Computed values

Al2ScBN4 (Amm2); PBE+D3(BJ); volume 13.4 Å³ per atom
VMnAsSb (P3m1), under 6 GPa pressure; DFT-PBEsol; volume 16.1 Å³ per atom
B2 AgMg; DFT-PBE; volume 18.5 Å³ per atom [measured: volume = 17.64 Å³/atom (diffraction)]
betaII-VLi3O4, -0.8% axial strain in the [010] direction; DFT-PBE; volume 10.8 Å³ per atom [measured: unstrained VLi3O4 (Pmn21): volume = 10.65 Å³/atom (diffraction)]